When PbTiO3 (P4mm) is measured, a = 3.902, c = 4.156 Å (tetragonal perovskite, single crystal, 298 K, neutron diffraction). With PBEsol, we obtain for tetragonal lead(II) titanate (space group P4mm) (remark: doubtful) a unit-cell edge length c of 4.259 angstrom and a minimum distance from O to its nearest neighbors of 1.763 angstrom.
In the lab, unstrained C (graphite, P63/mmc) shows a = 2.46, c = 6.73 Å. In the lab, unstrained C (hexagonal diamond (lonsdaleite, 2H), P63/mmc) shows a density of 3.52 g/cm³ (theoretical density from lattice constants). Calculations on graphite (C) (space group P63/mmc) (-3% uniaxial strain along [11-20]) with rev-vdW-DF2 yield a unit-cell edge length c of 6.585 angstrom, a density ρ of 2.353 g cm⁻³, a nearest-neighbor distance averaged over all atoms of 1.399 angstrom, a minimum distance from C to its nearest neighbors of 1.399 angstrom, a longest C–neighbour distance in the first coordination sphere of 1.425 angstrom and an average Poisson strain of 0.188 %.
As measured, unstrained CaSi2 (3-layer polytype, R-3m) has a = 3.825, c = 15.882 Å (powder X-ray diffraction). As measured, unstrained CaSi2 (C12, R-3m) has a density of 2.5 g/cm³. Calculations on hR3-calcium disilicide (+2.4% axial strain in the [11̄00] direction) with PBEsol yield a unit-cell edge length c of 15.61 angstrom, a density ρ of 2.403 g cm⁻³, a nearest-neighbor distance averaged over all atoms of 2.630 angstrom, a minimum distance from Si to its nearest neighbors of 2.413 angstrom, a longest Si–neighbour distance in the first coordination sphere of 2.432 angstrom and an average Poisson strain of -0.513 %.
Experiment gives unstrained LiRhO2 (CsCl2I type, R-3m) a = 3.02, c = 14.3 Å. Calculations on layered LiRhO₂ (space group R3̄m) (+0.8% axial strain in the [112̄0] direction) with PBEsol yield a unit-cell edge length c of 13.88 angstrom, a density ρ of 6.287 g cm⁻³, a nearest-neighbor distance averaged over all atoms of 2.077 angstrom, a minimum distance from Rh to its nearest neighbors of 2.053 angstrom, a longest Rh–neighbour distance in the first coordination sphere of 2.056 angstrom and an average Poisson strain of -0.267 %.
With PBEsol, we obtain for AlBN2 (space group P3m1) (+1.2% biaxial strain in the (10-10) plane) a unit-cell edge length c of 4.725 angstrom, a density ρ of 3.270 g cm⁻³, a nearest-neighbor distance averaged over all atoms of 1.643 angstrom, a minimum distance from N to its nearest neighbors of 1.528 angstrom, a longest N–neighbour distance in the first coordination sphere of 1.912 angstrom and a strain perpendicular to the (101̄0) plane of -0.728 %.
As measured, unstrained Si (cubic, Fd-3m) has a density of 2300 kg/m³. As measured, unstrained Si (δ, hP4, P63/mmc) has a = 3.8, c = 6.28 Å (metastable, decompressed from β-Si). Calculations on lonsdaleite elemental silicon (biaxially strained by +1.5% in the (101̄0) plane) with r2SCAN yield a unit-cell edge length c of 6.431 angstrom, a density ρ of 2.265 g cm⁻³, a nearest-neighbor distance averaged over all atoms of 2.356 angstrom, a minimum distance from Si to its nearest neighbors of 2.356 angstrom, a longest Si–neighbour distance in the first coordination sphere of 2.398 angstrom and a strain perpendicular to the (101̄0) plane of -0.630 %.
With PBEsol, we obtain for AlB₂N₃ (space group I4̄m2) (biaxially strained by -0.5% in the (100) plane) a unit-cell edge length c of 11.86 angstrom, a density ρ of 3.474 g cm⁻³, a nearest-neighbor distance averaged over all atoms of 1.640 angstrom, a minimum distance from B to its nearest neighbors of 1.599 angstrom, a longest B–neighbour distance in the first coordination sphere of 1.616 angstrom and a strain perpendicular to the (100) plane of 0.166 %.
In experiments on RbO3Cl (R3m), a = 6.092, c = 8.129 Å (KBrO3 type). Calculations on RbO₃Cl (space group R3m) with r2SCAN (remark: doubtful: two programs disagree under PBEsol) yield a unit-cell edge length c of 8.057 angstrom.
With PBEsol, we obtain for MgZnO2 (space group R-3m) (+0.75% biaxial strain in the (11-20) plane) a unit-cell edge length c of 14.73 angstrom, a density ρ of 5.242 g cm⁻³, a nearest-neighbor distance averaged over all atoms of 2.114 angstrom, a minimum distance from Zn to its nearest neighbors of 2.143 angstrom, a longest Zn–neighbour distance in the first coordination sphere of 2.159 angstrom and a strain perpendicular to the (112̄0) plane of -0.490 %.